{"formula": "HfNbN2", "sg": "P-6m2", "case": "3 + 3 superlattice", "xc": "HSE06", "theoretical E_gap [eV]": 0.0}
{"formula": "Y3SnSb4", "sg": "Pm-3m, cubic", "xc": "LDA", "enthalpy of formation [eV atom⁻¹]": -0.9}
{"formula": "Rb3YCl6", "sg": "R-3, rhombohedral", "xc": "HSE06", "lowest Γ-point phonon frequency excluding acoustic modes (imaginary reported as negative) [cm-1]": 47.12}
{"formula": "ordered Al0.5In0.5Ni", "sg": "P6_3/mmc, hexagonal", "xc": "r2SCAN+rVV10", "cell volume per atom [Å^3/atom]": 14}
{"formula": "Ca2CuO3", "sg": "Immm, orthorhombic", "case": "under biaxial strain of +1% in the (100) plane", "xc": "optB88-vdW", "DOS within ~0.2 eV of EF [states/eV per atom]": 0.122}
{"formula": "SiO2", "sg": "C2, monoclinic", "case": "under biaxial strain of -0.8% in the (010) plane", "xc": "HSE06", "remark": "without LO-TO splitting", "highest Γ-point phonon frequency [cm-1]": 1236, "observed": "unstrained SiO2 (rutile (stishovite), P42/mnm): highest zone-centre phonon 967 cm⁻¹ (Raman scattering)"}
{"formula": "NiCuSb2", "sg": "P-3m1, trigonal", "case": "under biaxial strain of -1% in the (11-20) plane", "xc": "optB88-vdW", "DOS within ~0.2 eV of EF [states/eV per atom]": 0.378, "average electron speed at the Fermi level [10⁵ m/s]": 7.392}
{"formula": "Ga3SeS", "sg": "P2/m", "xc": "LDA", "enthalpy of formation [eV atom⁻¹]": -0.4}
{"formula": "CsNaPdH2", "sg": "R3m, rhombohedral", "xc": "r2SCAN", "cell volume per atom [Å^3/atom]": 26}
{"formula": "Y2LuInO", "sg": "P4/mmm, tetragonal", "xc": "r2SCAN", "density [g/cm³]": 7.569, "average nearest-neighbor distance ⟨dNN⟩ [Å]": 2.545, "length of lattice vector a [Å]": 4.805, "cell length c [Å]": 4.595, "Lu-site bond length averaged over the 2 nearest neighbours [Å]": 2.298}
{"formula": "cubic perovskite SrFeO3", "xc": "r2SCAN", "length of lattice vector a [Å]": 3.829, "density [g/cm³]": 5.665, "average nearest-neighbor distance ⟨dNN⟩ [Å]": 2.073, "average distance between Fe and its 6 nearest neighbours [Å]": 1.914, "observed": "a = 3.869 Å (perovskite, cubic or pseudocubic perovskite cell), density 5.488 g/cm³ (perovskite, from unit-cell volume)"}
{"formula": "NaLiCuPS4", "sg": "I-4", "xc": "LDA", "cell volume per atom [Å^3/atom]": 18}
{"formula": "MgPtCuTl", "sg": "F-43m", "xc": "HSE06", "lowest Γ-point phonon frequency excluding acoustic modes (imaginary reported as negative) [cm-1]": 74.95}
{"formula": "Cs2KAlCl6", "sg": "Fm-3m", "xc": "r2SCAN", "theoretical lowest direct band-gap energy E_dir [eV]": 5.450}
{"formula": "SnHfSi2O7", "sg": "C2, monoclinic", "xc": "PBEsol", "remark": "doubtful", "directionally averaged hole effective mass (harmonic mean) [m_0]": 2.035}
{"formula": "Sn8Si7C", "sg": "R3m, rhombohedral", "xc": "PET-OMAD-S (machine-learned potential)", "cell volume per atom [Å^3/atom]": 25}
{"formula": "Ga2Al3N3P2", "sg": "R3m, rhombohedral", "xc": "r2SCAN", "length of lattice vector a [Å]": 3.399, "cell length c [Å]": 42.60, "density [g/cm³]": 3.791, "average nearest-neighbor distance ⟨dNN⟩ [Å]": 2.002}
{"formula": "BaAuCd3", "sg": "I4mm, tetragonal", "xc": "r2SCAN+SOC", "theoretical E_gap [eV]": 0.0}
{"formula": "ordered Hf0.25Ti0.25Zr1.5Pd", "sg": "I4mm, tetragonal", "xc": "r2SCAN", "cell volume per atom [Å^3/atom]": 19}
{"formula": "Rb2InBr5", "sg": "P4/mmm, tetragonal", "xc": "PBEsol", "enthalpy of formation [eV atom⁻¹]": -1.4}
{"formula": "PdAu2Zn2", "sg": "R-3m", "case": "-1.5% biaxial strain in the (0001) plane", "xc": "MACE-MPA-0 (machine-learned potential)", "cell volume per atom [Å^3/atom]": 16}
{"formula": "ordered SrAgP0.5As0.5", "sg": "P-6m2, hexagonal", "case": "pressure: 2 GPa", "xc": "PET-MAD-S 1.6+D3(BJ) (machine-learned potential)", "remark": "without LO-TO splitting", "highest Γ-point phonon frequency [cm-1]": 235}
{"formula": "Cd2OS", "sg": "P3m1, trigonal", "case": "pressure: 1 GPa", "xc": "r2SCANh", "theoretical lowest direct band-gap energy E_dir [eV]": 0.492}
{"formula": "CaThF6", "sg": "Fm-3m, cubic", "xc": "r2SCAN", "length of lattice vector a [Å]": 8.982, "density [g/cm³]": 3.539, "average nearest-neighbor distance ⟨dNN⟩ [Å]": 2.240}